{"formula": "AlOCl", "sg": "Pmmn", "lab value": "a = 3.61, b = 3.62, c = 7.67 Å (diffraction, on the paper's own axes)", "xc": "r²SCAN", "lattice constant a [Å]": 3.143, "lattice constant c [Å]": 8.046}
{"formula": "TlAgSe2", "sg": "P-31m", "lab value": "a = 9.7, c = 8.25 Å (298 K)", "xc": "PBEsol", "lattice constant a [Å]": 10.166, "lattice constant c [Å]": 7.325}
{"formula": "Rb3Ta2AsS11", "sg": "Cc", "xc": "r2SCAN+rVV10", "lattice constant a [Å]": 14.492, "lattice constant b [Å]": 12.793, "lattice constant c [Å]": 9.602, "cell angle β [degrees]": 99.45}
{"formula": "Ta5Ge3", "sg": "I4/mcm", "lab value": "a = 6.6, c = 12.01 Å (α, tetragonal)", "xc": "r²SCAN", "lattice constant a [Å]": 6.635, "lattice constant c [Å]": 12.030}
{"formula": "wurtzite MgTe", "lab value": "a = 4.54, c = 7.395 Å", "xc": "r2SCAN-L", "lattice constant a [Å]": 4.560, "lattice constant c [Å]": 7.406}
{"formula": "Na3Li(SO4)2·6H2O", "sg": "R3c", "lab value": "a = 8.44, c = 30.19 Å", "xc": "r²SCAN", "lattice constant a [Å]": 8.362, "lattice constant c [Å]": 29.996}
{"formula": "Ag7PbP3S12", "sg": "P2_1/c", "xc": "vdW-DF-cx", "lattice constant a [Å]": 10.712, "lattice constant b [Å]": 9.689, "lattice constant c [Å]": 21.086, "cell angle β [degrees]": 118.80}
{"formula": "HfAg", "sg": "P4/nmm", "xc": "vdW-DF3-opt2", "lattice constant a [Å]": 3.412, "lattice constant c [Å]": 6.564}
{"formula": "helvine (Be3Mn4Si3O12S)", "lab value": "a = 8.291 Å (helvite)", "xc": "rev-vdW-DF2", "lattice constant a [Å]": 8.267}
{"formula": "SbSBr", "sg": "Pnma", "lab value": "a = 8.26, b = 3.97, c = 9.79 Å (diffraction, on the paper's own axes)", "xc": "PBE", "remark": "it relaxed far from the starting structure", "lattice constant a [Å]": 8.548, "lattice constant b [Å]": 3.989, "lattice constant c [Å]": 10.929}
{"formula": "rhombohedral Sm", "lab value": "a = 3.629, c = 26.207 Å (rhombohedral, ABABCBCAC stacking, 298 K, hexagonal axes)", "xc": "vdW-DF2", "lattice constant a [Å]": 3.723, "lattice constant c [Å]": 26.864}
{"formula": "K2Mn(SO4)2·2H2O", "sg": "P-1", "xc": "B3LYP", "lattice constant a [Å]": 6.647, "lattice constant b [Å]": 7.567, "lattice constant c [Å]": 10.855, "cell angle α [degrees]": 72.48, "cell angle β [degrees]": 73.67, "cell angle γ [degrees]": 68.68}
{"formula": "KEuPSe4", "sg": "P2_1/m", "lab value": "a = 6.847, b = 6.952, c = 9.044 Å (crystal structure refinement, on the paper's own axes)", "xc": "PBE+D3", "lattice constant a [Å]": 6.706, "lattice constant b [Å]": 6.839, "lattice constant c [Å]": 8.957, "cell angle β [degrees]": 108.38}
{"formula": "Pb4FeSb6S14", "sg": "P21/c", "xc": "LAK", "remark": "it relaxed far from the starting structure", "lattice constant a [Å]": 4.415, "lattice constant b [Å]": 19.776, "lattice constant c [Å]": 15.792, "cell angle β [degrees]": 93.38}
{"formula": "Sr(OH)2", "sg": "Pnma", "xc": "r2SCAN+D4", "lattice constant a [Å]": 9.791, "lattice constant b [Å]": 3.901, "lattice constant c [Å]": 6.022}
{"formula": "L12 FeNi3", "lab value": "a = 3.545 Å (295 K)", "xc": "r²SCAN", "lattice constant a [Å]": 3.514}
{"formula": "hexagonal VSi2", "lab value": "a = 4.572 Å (hexagonal)", "xc": "r2SCAN-L", "lattice constant a [Å]": 4.542, "lattice constant c [Å]": 6.333}
{"formula": "NbS2Cl2", "sg": "C2/m", "lab value": "a = 6.278, b = 11.091, c = 6.693 Å (crystal structure determination, on the paper's own axes)", "xc": "PBEsol", "lattice constant a [Å]": 6.208, "lattice constant b [Å]": 11.026, "lattice constant c [Å]": 7.080, "cell angle β [degrees]": 109.36}
{"formula": "Bi6Cu3S10I", "sg": "Pnma", "lab value": "a = 17.476, b = 4.008, c = 27.391 Å (296 K, diffraction, on the paper's own axes)", "xc": "MS2", "lattice constant a [Å]": 17.413, "lattice constant b [Å]": 3.980, "lattice constant c [Å]": 27.324}
{"formula": "orthorhombic SnSe", "sg": "Pnma", "lab value": "a = 11.5, b = 4.15, c = 4.44 Å (orthorhombic GeS-type layered (gamma phase), ceramic, 300 K, Pnma setting, powder XRD, on the paper's own axes)", "xc": "r2SCAN+D4", "lattice constant a [Å]": 11.668, "lattice constant b [Å]": 4.122, "lattice constant c [Å]": 4.654}
{"formula": "PbHfO3", "sg": "Pbam", "lab value": "a = 5.856, b = 11.729, c = 8.212 Å (100 K, diffraction, on the paper's own axes)", "xc": "PBE+D3", "lattice constant a [Å]": 5.866, "lattice constant b [Å]": 11.761, "lattice constant c [Å]": 8.203}
{"formula": "EuVO4", "sg": "I4_1/amd", "lab value": "a = 7.237, c = 6.367 Å (zircon)", "xc": "optB88-vdW", "lattice constant a [Å]": 7.292, "lattice constant c [Å]": 6.418}
{"formula": "CdI2-type ZrSe2", "lab value": "a = 3.79, c = 6.18 Å (CdI2 type)", "xc": "PBEsol", "lattice constant a [Å]": 3.729, "lattice constant c [Å]": 6.139}
{"formula": "AuGa2", "sg": "Fm-3m", "lab value": "a = 6.075 Å (fluorite type)", "xc": "BLYP", "lattice constant a [Å]": 6.428}
{"formula": "monoclinic CaSi2O5", "lab value": "a = 6.342 Å (single crystal, single-crystal X-ray diffraction at room pressure, on the paper's own axes)", "xc": "BLYP", "lattice constant a [Å]": 6.505, "lattice constant b [Å]": 8.520, "lattice constant c [Å]": 6.685, "cell angle β [degrees]": 113.91}
{"formula": "LuMnO3", "sg": "P63cm", "lab value": "a = 6.046, c = 11.41 Å (hexagonal)", "xc": "HSE06", "lattice constant a [Å]": 6.039, "lattice constant c [Å]": 11.348}
{"formula": "Rb(H2SeO3)(HSeO3)", "sg": "P2_12_12_1", "lab value": "a = 5.919, b = 6.252, c = 17.951 Å (diffraction, on the paper's own axes)", "xc": "MS2", "lattice constant a [Å]": 5.961, "lattice constant b [Å]": 6.414, "lattice constant c [Å]": 17.855}
{"formula": "L21 Ni2TiSn", "lab value": "a = 6.09 Å", "xc": "r2SCANh", "lattice constant a [Å]": 6.047}
{"formula": "Sc2Al", "sg": "P6_3/mmc", "lab value": "a = 4.888, c = 6.166 Å (Ni2In type, powder, X-ray diffraction)", "xc": "r2SCAN+D3", "lattice constant a [Å]": 4.861, "lattice constant c [Å]": 6.122}
{"formula": "alpha-BaZn2As2", "sg": "Pnma", "lab value": "a = 10.01, b = 4.246, c = 10.91 Å (diffraction, on the paper's own axes)", "xc": "PBEsol", "lattice constant a [Å]": 9.880, "lattice constant b [Å]": 4.210, "lattice constant c [Å]": 10.776}
{"formula": "NiSO4·H2O", "sg": "C2/c", "lab value": "a = 6.829, b = 7.605, c = 7.463 Å (monoclinic kieserite type (alpha), single crystal, 293 K, C2/c setting, single-crystal XRD, on the paper's own axes)", "xc": "HSE06+D3", "remark": "D3 may have made this false", "lattice constant a [Å]": 6.717, "lattice constant b [Å]": 7.648, "lattice constant c [Å]": 7.387, "cell angle β [degrees]": 116.91}
{"formula": "Cu3Au-type ScPt3", "lab value": "a = 3.958 Å (ordered Cu3Au type)", "xc": "LDA", "lattice constant a [Å]": 3.922}